CsAlTiO4 (space group Imm2) / r²SCAN / mean Bader basin volume (Cs): 38.1 Å³ / mean Bader basin volume (Al): 3.5 Å³ / mean Bader basin volume (Ti): 8.4 Å³ / mean Bader basin volume (O): 19.3 Å³
Au5In2 (space group C2/m) / r²SCAN / volume: 20 Å³/atom
LaCuOSe (space group P4/nmm) / HSE06 / theoretical least direct gap: 2.72 eV / theoretical band gap with spin-orbit coupling: 2.67 eV; vs experiment: band gap = 2.8 eV (direct), band gap = 2.8 eV (powder, diffuse reflectance absorption edge)
Ba4YCo3O12 (space group Cm) / r2SCAN+U shifted to the HSE06 gap / refractive index at long wavelengths: 2.44 / electronic permittivity: 5.94 / refractive index at 589 nm: 2.72 / birefringence at long wavelengths: 0.176 / birefringence at 589 nm: 0.236 / onset of direct absorption at 1 per μm: 1.73 eV